| Formula | Space group | System | experiment | Theory | Result |
|---|---|---|---|---|---|
| C2N4O4S3 | C2/c | - | - | rVV10 | ΔH$_f$ 0.13 eV atom⁻¹ |
| Zn$_4$GeSTe$_4$ | I4mm | - | - | PBEsol | mean atomic volume 23.0 Å³/atom |
| CTe2 | P42/mnm | at 1.5 GPa | - | AK13 | calculated minimum direct band gap 1.492 eV |
| NbHfCS | P6$_3$mc | - | - | MACE-MPA-0 (machine-learned potential) | configurational energy (P$\bar{6}$m2 ordering taken as zero) -9.875 meV atom⁻¹ |
| beta-V$_2$Zn$_2$O$_7$ | - | [010]–[100] shear strain: +1.8% | - | r2SCAN | ΔE vs. the undeformed cell 0.218 meV atom⁻¹; τ 0.386 GPa |
| L12 GaFe$_3$ | Pm$\bar{3}$m | [110] axis strained uniaxially by -1% | unstrained GaFe3 (Pm-3m): volume 12.67 Å³/atom (diffraction) | r2SCAN | mean atomic volume 12.0 Å³/atom |
| Ti$_2$ZrBaO$_7$ | C2 | - | - | HSE06 | ΔH$_f$ -3.33 eV atom⁻¹ |
| MoGe$_2$ | P6$_2$22 | +0.75% equibiaxial strain in (0001) | - | PBEsol+DMFT | largest paramagnetic-state d-shell local moment at long times 0.025 μ_B; max. instantaneous d moment 1.730 μ_B; mass enhancement m*/m 1.077 |
| Cu$_3$CoTi$_4$ | Pmm2 | - | - | PET-OMat-S (machine-learned potential) | lowest zone-center optical phonon frequency (negative if imaginary) -31.16 cm-1 |
| α-MoB$_2$ | P6/mmm | +3% equibiaxial strain in (11$\bar{2}$0) | - | PBEsol+DMFT | largest paramagnetic-state d-shell local moment at long times 0.172 μ_B; max. instantaneous d moment 1.756 μ_B; mass enhancement m*/m 1.151 |
| Zr4Ni4Si3Ge | Pm | - | - | r²SCAN+rVV10 | calculated energy gap 0.00 eV |
| KHBr2 | I4/mcm | - | - | PBEsol | elastic stiffness constant C$_{13}$ 6.75 GPa; elastic stiffness constant C$_{33}$ 17.07 GPa; elastic stiffness constant C$_{44}$ 5.32 GPa; ν (Hill average) 0.268; longitudinal acoustic velocity (polycrystalline average) 2.729 km/s; v$_t$ (polycrystal) 1.535 km/s |